CdMn in No. 221 by DFT (PBE) -> V/N 18 Å³/atom
O6Si2Zr in No. 21, ε_biax = +2.4% in the (001) plane by DFT (r2SCAN) -> calculated smallest direct gap 5.758 eV
LiInO2 in I41/amd, -2.4% biaxial strain in the (001) plane by HSE06@PBE -> calculated smallest direct gap 4.132 eV
HgMgTe3Zn in No. 44, ε_biax = -1% in the (001) plane by DFT (r2SCAN) -> V/N 32 Å³/atom
half-Heusler AuSnY in No. 216 by MACE-MPA-0 (machine-learned potential) -> isotropic shear modulus μ (Hill approximation) 37.21 GPa, polycrystalline Young's modulus (Hill) 97.30 GPa, elastic stiffness c11 126.5 GPa, elastic stiffness c12 63.16 GPa, elastic stiffness c44 41.45 GPa, Poisson's ratio from the Hill-averaged bulk and shear moduli 0.308
GaIn3N4 in No. 6, ε_biax = +2% in the (010) plane by DFT (PBEsol) -> V/N 15 Å³/atom
zinc-blende SeZn, ε_biax = +2% in the (111) plane by PBEsol+D3(BJ) -> V/N 22 Å³/atom; vs observed: unstrained SeZn (F-43m): volume 22.76 Å³/atom (diffraction)
InLiO6Ti2 in No. 146 by DFT (r2SCAN) (remark: doubtful: it includes the strain energy of another functional's geometry) -> formation energy -2.9 eV atom⁻¹
La2LuTaO7 in Cmmm by DFT (PBE) (remark: doubtful) -> mh* (harmonic average over directions) 1.409 m0
B3 AlAs, -3% axial strain in the [111] direction by DFT (PBE) -> calculated smallest direct gap 1.661 eV; vs observed: unstrained AlAs (zincblende, F-43m): smallest direct gap 3.14 eV (300 K, transmission)
In2La in No. 74 by SevenNet-l3i5 (machine-learned potential) -> V/N 29 Å³/atom
cubic perovskite AlNdO3 in No. 221 by DFT (PBE) -> V/N 11 Å³/atom; vs observed: AlNdO3 (R-3c): volume 10.69 Å³/atom (diffraction)
Au5CuSn6 in No. 164, ε_biax = -0.8% in the (0001) plane by PBE+D3 -> average DOS within approximately ±0.4 eV of the Fermi level 0.333 states/eV per atom
Cu4Ga3InO8 in No. 164 by SevenNet-l3i5 (machine-learned potential) -> isotropic shear modulus μ (Hill approximation) 49.10 GPa, polycrystalline Young's modulus (Hill) 132.6 GPa, elastic stiffness c11 192.1 GPa, elastic stiffness c12 87.09 GPa, elastic stiffness c13 108.7 GPa, elastic stiffness c33 427.9 GPa
AsFeInN in No. 156 by DFT (r2SCAN) -> V/N 16 Å³/atom
pyrochlore O7Sc2Si2 in No. 227, at 6 GPa by DFT (PBEsol) -> cell length a 9.223 Å, calculated density 4.370 g/cm^3, average nearest-neighbour interatomic distance 1.832 Å, mean distance d_avg of the 2 nearest atoms from the Sc site 1.997 Å; vs observed: O7Sc2Si2 (Fd-3m) at ambient pressure: a = 9.287 Å (powder, X-ray diffraction); O7Sc2Si2 (pyrochlore, Fd-3m) at ambient pressure: density 4.28 g/cm³
HfO4Si in No. 187 by MACE-MPA-0 (machine-learned potential) -> formation energy -3.2 eV atom⁻¹; vs observed: HfO4Si (I41/amd): formation enthalpy -2050 kJ/mol (powder, 298 K, drop solution calorimetry)
Al2Ga3Mn5 in No. 12, collinear AFM, moments changing sign from one (010) plane to the next by DFT (PBE) -> average DOS within approximately ±0.4 eV of the Fermi level 0.750 states/eV per atom, largest atomic spin magnetic moment 2.839 μ_B, E − EFM (FM-initialized reference) 90.76 meV per Mn atom
TiWC in P3m1, +2% biaxial strain in the (10-10) plane by DFT (PBE) (remark: doubtful) -> average DOS within approximately ±0.2 eV of the Fermi level 0.296 states/eV per atom
B2SiTa5 in No. 140, fixed V5B2Si cell by LAK -> average DOS within approximately ±0.4 eV of the Fermi level 0.293 states/eV per atom
wurtzite GaP in No. 186, uniaxial strain ∥ [1-100]: +1.5%, transverse dimensions constant by DFT (PBE) -> calculated smallest direct gap 1.299 eV; vs observed: GaP (P63mc): band gap 2.19 eV (nanostructure, film, 10 K, photoluminescence excitation)
ZrNbAu2 in Amm2 by PET-OMat-S (machine-learned potential) -> lowest zone-center optical phonon frequency (negative if imaginary) 64.76 cm^-1
KLaTi2O6 in P4/mmm, P4/mmm order with 67% unlike pairs by BLYP -> energy relative to the P4/mmm ordering with 33% unlike pairs 18.44 meV/atom
InNbO4 in No. 119 by DFT (PBE) -> V/N 15 Å³/atom; vs observed: InNbO4 (P2/c): volume 11.96 Å³/atom (diffraction)